DFT results

We ran DFT (PBEsol) on body-centered cubic vanadium metal and found that its electronic density of states near the Fermi level (within about 0.2 eV) is 1.725 states/eV per atom, its average band velocity magnitude at EF is 4.037 10⁵ m/s, its VRH shear modulus G is 41.76 GPa, its elastic tensor component C11 is 291.8 GPa, its elastic tensor component C12 is 149.4 GPa and its elastic tensor component C44 is 28.77 GPa. As measured, it has a shear modulus of 46.4 GPa, a C11 of 228 GPa (single crystal, 298 K, adiabatic), a C12 of 118.7 GPa (cubic, single crystal, 300 K) and a C44 of 42.6 GPa (single crystal, 300 K).
When NbN in Fm-3m is calculated with DFT (PBEsol) (remark: doubtful), the atomic volume is 10.4 Å3/atom. In experiments on it, the volume is 10.52 Å³/atom (diffraction).
When InBSb2 in R3m (at 3 GPa) is calculated with DFT (r2SCAN), the unit-cell edge length a is 4.059 Å, the cell length c is 21.03 Å, the ρ is 6.128 g/cc and the average distance from each atom to its closest neighbor is 2.410 Å.
When the potassium scandium titanium oxide KScTi2O6 in P4/mmm is calculated with SevenNet-l3i5 (machine-learned potential), the atomic volume is 11.6 Å3/atom.
When ZnVCrO4 in Imma is calculated with PET-OMat-S (machine-learned potential), the atomic volume is 11.1 Å3/atom.
When B2 PdMg is calculated with DFT-LDA, the electronic density of states near the Fermi level (within about 0.2 eV) is 0.421 states/eV per atom.
When ordered Ge0.125Sn0.875 in P-43m (-0.8% uniaxial strain along [110]) is calculated with SCAN, the electronic density of states near the Fermi level (within about 0.2 eV) is 0.078 states/eV per atom, the elastic strain energy is 0.401 meV/atom and the uniaxial stress (tension positive) is -0.499 GPa.
When the lead tin titanium oxide Pb2SnTiO6 in Fm-3m (-1.5% biaxial strain in the (001) plane) is calculated with PBEsol+U, the me* is 0.27 m₀.
When FeCo2Pt in Cm is calculated with DFT (PBEsol) (remark: doubtful: it includes the strain energy of another functional's geometry), the E_f is -0.02 eV atom⁻¹.
We ran DFT (PBEsol) on Ga2NP in Cm and found that its calculated electronic band gap is 0.00 eV.
We ran DFT (PBE) on the yttrium gallium aluminum nitride Y2GaAl3N6 in Cm and found that its mean Y-site bond distance (CN = 4) is 2.226 Å.
When the lead tin selenide PbSn4Se5 in I4/mmm is calculated with optB86b-vdW, the E_f is -0.51 eV atom⁻¹.